- Al2SiO5 (Cmcm): r2SCAN meta-GGA volume 9.2 Å³/atom [measured: Al2SiO5 (P-1): volume = 9.13 Å³/atom (diffraction)]
- Ti3CuGa2 (Cmmm): r2SCAN meta-GGA volume 15.2 Å³/atom
- Sc26HfN27F (F-43m), no spin: r2SCAN meta-GGA density 4.62 g/cm³, cohesive energy 6.53 eV/atom
- ZnO(10-10): r2SCAN meta-GGA surface energy 1.11 J/m2
- UMoO5 (Pcca): r2SCAN+U formation energy -2.83 eV/atom
- Mn3Co20B6 (Fm-3m): r2SCAN meta-GGA surface energy of the lowest termination of the easiest face 2.30 J/m²
- La2Mg2GeO7 (P-421m): HSE06 hybrid DFT calculated band gap 5.35 eV
- PdSi29N40 (P1): r2SCAN meta-GGA (remark: the magnetic order is undecided) largest atomic moment 0.63 μB, magnetisation 0.03 T, lead of parallel spins over the best other order 0.0 meV per magnetic atom